Calculated properties

crystal & space group & case & functional & lattice constant a [Å] & lattice constant b [Å] & lattice constant c [Å] & observed \\
\hline
Li2La2Ge3 & Cmcm & axes a < c < b & r2SCAN & 4.551 & 19.029 & 7.039 & a = 4.531, b = 19.001, c = 7.008 Å (200 K, X-ray diffraction, on the paper's own axes) \\